Computed values

GaBN2 (R3m, No. 160) / PBEsol / second-order elastic constant C33: 666.4 GPa / second-order elastic constant C44: 120.6 GPa / Poisson's ratio from the Hill-averaged bulk and shear moduli: 0.277 / Vickers hardness H_V from an empirical formula: 19.53 GPa / longitudinal sound velocity v_l (polycrystalline): 8.923 km/s / S-wave velocity of the polycrystalline material: 4.956 km/s
BaCu2P2 (barium copper phosphide) (I4/mmm, No. 139), +3.6% (100) biaxial strain / r2SCAN / c-axis length: 12.46 Å / density: 5.338 g/cm³ / avg. NN distance r_NN: 2.551 Å / smallest first-neighbour distance of barium: 3.422 Å / longest Ba bond length in the first coordination shell: 3.760 Å / strain perpendicular to the (100) plane: -1.661 %
pyrochlore Lu2V2O7, external pressure of 6 GPa / vdW-DF2 / magnetic moment: 0.18 μ_B/atom; vs experiment: Lu2V2O7 (Fd-3m): net moment = 0.176 μB/atom (at 5 K, by magnetisation measurements, on a polycrystal)
HMnOI (Pmc2_1, No. 26) / r2SCAN / reciprocal of the direction-averaged inverse hole effective mass: 0.551 m₀ / largest local spin magnetic moment μ_spin: 4.524 Bohr magnetons
Tl3NbO4 (thallium niobium oxide) (I-42m, No. 121) / BEEF-vdW / minimum optical phonon frequency ω_min at the Γ point (imaginary modes negative): -70.44 cm-1
KBiSSe (Cm) / r2SCAN / m_e*: 0.24 m₀
body-centered cubic silver(I) phosphate / HSE06 / lattice constant a: 6.059 Å / density: 6.250 g/cm³ / avg. NN distance r_NN: 1.865 Å / smallest first-neighbour distance of oxygen: 1.546 Å / longest O bond length in the first coordination shell: 1.546 Å; vs experiment: a = 6.01 Å (H2_1, diffraction), density = 6.4 g/cm³
Pb2MgMoO6 (lead magnesium molybdenum oxide) (C2/m, No. 12) / r2SCAN / energy at which optical absorption first reaches 10 per micrometre: 2.508 eV / reflectance at 589 nm: 27.18 % / refractive index n (λ = 589 nm): 3.178 / extinction coefficient k at 589 nm: 0.006 / refractive index n (λ = 193 nm): 2.229 / extinction coefficient k at 193 nm: 1.269
Pb7SnS6Se2 (C2/m, No. 12), -1.5% (100) biaxial strain / GW (G0W0@r²SCAN) / calculated band gap: 0.24 eV
UPS (P4/nmm, No. 129) / r2SCAN / cell volume per atom: 20.0 Å3/atom; vs experiment: volume = 19.34 Å³/atom (diffraction)
MgAg2ZrSe4 (magnesium silver zirconium selenide) (I-4, No. 82), +3.6% (001) biaxial strain / M06-SX / calculated band gap: 2.85 eV
Co5Al6 intermetallic (Immm, No. 71) / PET-OMat-S (machine-learned potential) / bulk modulus K: 156 GPa
sulphur (P3_221, No. 154), external pressure of 1.5 GPa / HSE06+D3 / calculated minimum vertical band gap: 3.330 eV / reciprocal of the direction-averaged inverse hole effective mass: 1.373 m₀
GaNbF8 (gallium niobium fluoride) (Amm2, No. 38), at the lattice parameters of InNbF8 / TASK / median optical excitation energy: 11.49 eV
C18H10Cl2O2S2 (P-1), -1.2% uniaxial strain along [100] / HISS / calculated band gap: 2.24 eV; vs experiment: unstrained C18H10Cl2O2S2 (P-1): optical gap = 2.08 eV (295 K, optical spectroscopy)
Sr2Ga2Bi intermetallic (Cmmm, No. 65), +3% biaxial strain parallel to (001), zero out-of-plane strain / HSE06 / average DOS within approximately ±0.2 eV of the Fermi level: 0.451 states/eV per atom / E_strained − E_unstrained: 14.26 meV/atom / half-trace of the in-plane stress tensor (compression negative): 2.425 GPa
Sn2HfF8 (C2/m) / SCAN+rVV10 (remark: doubtful: it relaxed to a cell whose proportions differ from the given one's by over 8%) / cell volume per atom: 16.2 Å3/atom
K2NaZrOF5 (I4mm, No. 107) / r2SCAN / cell volume per atom: 15.7 Å3/atom
ZrPt2Se6 (zirconium platinum selenide) (C2/m, No. 12) / PBEsol0 / calculated band gap: 1.62 eV
TiCo4Al3 (I4/mmm), at 3 GPa / r2SCAN / ΔV/V: -1.541 %
Ga8P7Sb (I-42m), -0.8% biaxial strain in the (001) plane / PBEsol / m_e*: 0.33 m₀
VNiGe (vanadium nickel germanide) (P-6m2, No. 187) / PBEsol / average DOS within approximately ±0.2 eV of the Fermi level: 1.067 states/eV per atom / ⟨v_F⟩: 1.826 10⁵ m/s
Zn3ScInSe6 (R3) / SevenNet-0 (machine-learned potential) / formation energy: -0.85 eV/atom
BaZrTi2O7 (barium zirconium titanium oxide) (C2, No. 5) / DSH / calculated minimum vertical band gap: 6.963 eV
ordered Cd0.875Mg0.125S0.75Se0.25 (P3m1, No. 156) / r2SCAN / cell volume per atom: 26.0 Å3/atom
Cs4Au2AsSb (Amm2) / r2SCAN / cell volume per atom: 39.8 Å3/atom
ordered SnS0.5Te0.5 (Amm2, No. 38) / B3LYP / calculated band gap: 0.82 eV
Ba3GeSe4 (P4/mmm, No. 123) / MACE-MPA-0 (machine-learned potential) / second-order elastic constant C44: 14.15 GPa / Poisson's ratio from the Hill-averaged bulk and shear moduli: 0.277 / longitudinal sound velocity v_l (polycrystalline): 3.907 km/s / S-wave velocity of the polycrystalline material: 2.169 km/s / Debye temperature derived from elastic moduli: 221.7 K
In3BiTe4 (indium bismuth telluride) (I4/mmm, No. 139) / HSE06 (remark: doubtful) / average DOS within approximately ±0.2 eV of the Fermi level: 0.360 states/eV per atom
Co2NiPtAl4 intermetallic (Pmm2, No. 25) / MACE-MPA-0 (machine-learned potential) / minimum optical phonon frequency ω_min at the Γ point (imaginary modes negative): 69.89 cm-1
ordered Mg1.5Zn0.5PbS2Se (P1, No. 1) / PET-OMAD-S (machine-learned potential) / minimum optical phonon frequency ω_min at the Γ point (imaginary modes negative): 42.27 cm-1
delafossite ScCuO2 (R-3m) / DD-PBE0 / calculated band gap: 3.66 eV; vs experiment: optical gap = 3.88 eV (3-layer polytype, powder, UV-vis absorption spectra)